In3GaSe2S2 (P3m1, No. 156), (0001) in-plane biaxial strain of -3.6%, no out-of-plane cell relaxation by PBE+D3(BJ) -> mean nearest-neighbor separation 2.515 Å, shortest In nearest-neighbour distance 2.501 Å, longest In–neighbour distance in the first coordination sphere 2.758 Å
Ba2PbZrO6 (P4/mmm, No. 123) by r2SCAN+rVV10 (remark: doubtful) -> mh* (harmonic average over directions) 1.227 m_e
Pt4S7Te (R3m, No. 160) by PBEsol -> V/N 21.4 Å3/atom
B2 CoGa, ε_biax = -1.5% in the (001) plane by PET-MAD-S 1.6 (machine-learned potential) (remark: without LO-TO splitting) -> highest Γ-point phonon frequency 254 cm-1
RhCo4Ni (P3m1, No. 156) by BLYP -> mean density of states in a window of roughly ±0.2 eV centred on EF 1.227 states/eV per atom, spin polarization P close to the Fermi level -48.06 %, largest local magnetic moment (spin contribution) 1.698 μB
γ-TiCu (P4/nmm, No. 129), -3% strain applied along the [001] axis by PET-OMAD-S (machine-learned potential) -> V/N 13.7 Å3/atom; vs expt.: unstrained TiCu (P4/nmm): volume 14.22 Å³/atom (diffraction)
HfTiSSe3, sheet by r2SCAN -> electron affinity χ 5.44 eV
LaCu2PS2 (I4/mmm) by MACE-MPA-0 (machine-learned potential) -> lowest optical phonon frequency at Γ (imaginary shown as negative) -26.38 cm-1
SnGe6Si (Cm, No. 8), (001) in-plane biaxial strain of +3%, no out-of-plane cell relaxation by PET-OMAD-S (machine-learned potential) -> total energy per atom referenced to zero strain 17.96 meV atom⁻¹, direction-averaged in-plane stress σip (positive for tension) 3.731 GPa
alpha-Ti (P63/mmc, No. 194), ε_biax = +1% in the (0001) plane by GFN1-xTB (tight binding) (remark: without LO-TO splitting) -> highest Γ-point phonon frequency 302 cm-1
SnZnO2 (P4mm, No. 99) by PBE+D3(BJ) -> mh* (harmonic average over directions) 1.166 m_e, stiffness matrix element C11 90.41 GPa, stiffness matrix element C12 90.67 GPa, stiffness matrix element C13 14.89 GPa, stiffness matrix element C33 21.27 GPa
CoPd (P-6m2, No. 187) by revTPSS (remark: doubtful: it includes the strain energy of another functional's geometry) -> ΔHf 0.11 eV per atom
SnZnSe2 (P-6m2, No. 187) by LDA -> ΔHf -0.27 eV per atom
BPS4 (I222), +3.6% biaxial strain in the (001) plane by PBEsol+D3 -> lowest optical phonon frequency at Γ (imaginary shown as negative) 91.11 cm-1
LaLuGeI2, sheet by PBEsol -> theoretical smallest valence-to-conduction band gap at the same k-point 0.435 eV
Hf3S5Te, sheet by GLLB-SC -> theoretical smallest valence-to-conduction band gap at the same k-point 0.796 eV
GaS, sheet, uniaxial strain of +1% in the sheet plane, transverse to the shortest primitive vector, no Poisson relaxation by HSE06@PBE -> theoretical smallest valence-to-conduction band gap at the same k-point 3.196 eV
GaP (R-3m) by MACE-MPA-0 (machine-learned potential) -> aggregate shear-wave velocity VS 3.161 km s⁻¹, Debye temperature ΘD from the average sound velocity 382.8 K; vs expt.: GaP (F-43m): transverse speed of sound 3.75 km/s; GaP (sphalerite, F-43m): Debye temperature 446 K
K2Ca2AsBi (P4mm, No. 99) by PBE -> Voigt–Reuss–Hill shear modulus 9.63 GPa, VRH-averaged elastic modulus E 24.66 GPa, stiffness matrix element C11 38.91 GPa, stiffness matrix element C12 3.69 GPa, stiffness matrix element C13 13.15 GPa
cubic Li3Bi, -2.25% strain applied along the [111] axis by GW (G0W0@PBE) -> theoretical smallest valence-to-conduction band gap at the same k-point 1.898 eV
LaOI (P4/nmm) by PBEsol -> lowest optical phonon frequency at Γ (imaginary shown as negative) 59.27 cm-1, mean clamped-ion dielectric constant 4.926, directionally averaged long-wavelength refractive index 2.220, birefringence (ne − no) -0.158
B2 LaMg (Pm-3m) by PBE -> V/N 31.1 Å3/atom; vs expt.: volume 31.17 Å³/atom (diffraction)
HfZrRe2Si2 (Amm2, No. 38) by PBEsol -> mean density of states in a window of roughly ±0.4 eV centred on EF 0.261 states/eV per atom
half-Heusler TiCoAs (F-43m, No. 216), sheared by +3% between the [001] and [110] axes by PET-OMAD-S (machine-learned potential) -> lowest optical phonon frequency at Γ (imaginary shown as negative) 239.5 cm-1
ZnGa4 (Ccce) by r2SCAN (remark: doubtful) -> mean density of states in a window of roughly ±0.4 eV centred on EF 0.334 states/eV per atom
cubic CdTe, ε_biax = -0.75% in the (001) plane by PET-OMAD-S (machine-learned potential) -> V/N 34.1 Å3/atom; vs expt.: unstrained CdTe (F-43m): volume 34.01 Å³/atom (diffraction)
alpha-cristobalite SiO2 (P41212) by r2SCAN -> ΔHf -3.05 eV per atom; vs expt.: formation enthalpy -216.9 kcal/mol (α-cristobalite, 298 K)
Pr2O3 (P-3m1), -1.5% uniaxial strain along [1-100] by PBEsol -> theoretical electronic band gap 0.00 eV; vs expt.: unstrained Pr2O3 (hexagonal, P-3m1): band gap 3.8 eV
W4Ag (I4/mmm, No. 139) by PBEsol -> V/N 16.0 Å3/atom
PbLi2Sn (Fm-3m), +1.5% shear strain between [110] and [001] by PBE (remark: without LO-TO splitting) -> highest Γ-point phonon frequency 264 cm-1
MgGeO3 (C2/m), +1.5% uniaxial strain along [100] by WC -> me* 0.34 m_e
HfSiO4 (Cmmm, No. 65), at a pressure of 3 GPa by PBEsol (remark: without LO-TO splitting) -> highest Γ-point phonon frequency 867 cm-1; vs expt.: HfSiO4 (I41/amd) at ambient pressure: highest zone-centre phonon 1022 cm⁻¹ (powder, Raman spectroscopy)